Calculated properties

Task: estimate the r2SCAN result for Y3ScC2Te2 (space group P3m1).
Answer: mass per unit volume 5.733 g cm⁻³, mean nearest-neighbour distance 2.657 Å, lattice constant a 3.793 Å, c-axis lattice parameter 13.74 Å and Te-site bond length averaged over the 6 nearest neighbours 3.074 Å

Task: estimate the PBEsol result for Bi2InTeSe3Cl (space group Cm).
Answer: volume per atom 27 A^3/atom

Task: estimate the PET-OMat-S (machine-learned potential) result for Cr5Ta3 (space group No. 123).
Answer: compression modulus 217 GPa

Q: What does r2SCAN give for CuGe2MnY (space group No. 119) (uniaxially strained by -0.75% along [110])?
A: The mean density of states in a window of roughly ±0.2 eV centred on E_F is 0.394 states/eV per atom, the spin polarization P close to the Fermi level is -37.15 %, the highest spin moment of any atom is 3.646 μ_B, the strain-induced change in total energy is 0.427 meV/atom and the stress along the uniaxial loading direction (positive for tension) is -1.025 GPa.

Q: What does TASK give for GaO3Y (space group No. 155)?
A: The m_e* is 0.45 m_e.

Task: estimate the PBEsol result for Cd4S4SeZn (space group No. 160).
Answer: volume per atom 24 A^3/atom

Task: estimate the HSE06 result for Al3AsGaN3 (space group No. 156) ((0001) in-plane biaxial strain of -2.4%).
Answer: mean density of states in a window of roughly ±0.2 eV centred on E_F 0.094 states/eV per atom and mean in-plane normal stress in the tension-positive convention -7.886 GPa

Task: estimate the mBEEF result for TeZr (space group No. 187) ((10-10) in-plane biaxial strain of +2.4%).
Answer: mean density of states in a window of roughly ±0.2 eV centred on E_F 0.124 states/eV per atom, strain-induced change in total energy 13.80 meV/atom and mean in-plane normal stress in the tension-positive convention 4.016 GPa

Q: What does PET-MAD-S 1.6+D3(BJ) (machine-learned potential) give for gamma-InSe?
A: The volume per atom is 29 A^3/atom.

In experiments on SSn (Pnma), a = 11.19, b = 3.98, c = 4.33 Å (295 K, synchrotron powder XRD, on the paper's own axes). In experiments on unstrained SSn (herzenbergite, Pnma), the density is 5.22 g/cm³.
Q: What does r2SCAN give for α-SSn ((010) in-plane biaxial strain of -2.4%)?
A: The lattice constant a is 11.07 Å, the b-axis length is 4.010 Å, the c-axis lattice parameter is 4.445 Å, the mass per unit volume is 5.073 g cm⁻³, the mean nearest-neighbour distance is 2.629 Å and the shortest center-to-vertex distance in the S coordination polyhedron is 2.629 Å.

Experiment gives Ag3AuS2 (uytenbogaardtite, R-3c) a density of 8.3 g/cm³.
Task: estimate the r2SCAN result for Ag3AuS2 (space group No. 155).
Answer: lattice constant a 7.599 Å, c-axis lattice parameter 8.552 Å, mass per unit volume 6.810 g cm⁻³ and mean nearest-neighbour distance 2.351 Å

Task: estimate the PBEsol result for HfTiCu (space group P4/mmm).
Answer: ρ × λ parallel to the c axis 28.65 10⁻¹⁶ Ω m², Poisson's ratio (Voigt–Reuss–Hill average) 0.309, longitudinal sound velocity v_l (polycrystalline) 4.638 km/s, polycrystalline transverse sound velocity 2.438 km/s and θ_D from elastic constants 319.0 K

Task: estimate the HSE06 result for CGe7 (space group No. 38) ((001) in-plane biaxial strain of +0.8%).
Answer: mean density of states in a window of roughly ±0.2 eV centred on E_F 0.063 states/eV per atom, strain-induced change in total energy 1.297 meV/atom and mean in-plane normal stress in the tension-positive convention 1.210 GPa

Q: What does HSE06 give for MgZrF6 (space group Fm-3m)?
A: The formation enthalpy is -3.9 eV/atom.

Task: estimate the r2SCAN result for Pb3SSe2 (space group No. 12) (remark: doubtful).
Answer: m_e* 0.16 m_e

Q: What does r2SCAN give for ordered ZnS0.6Te0.4 (space group No. 5) (uniaxially strained by -1.5% along [010])?
A: The minimum optical phonon frequency ω_min at the Γ point (imaginary modes negative) is 76.18 cm⁻¹.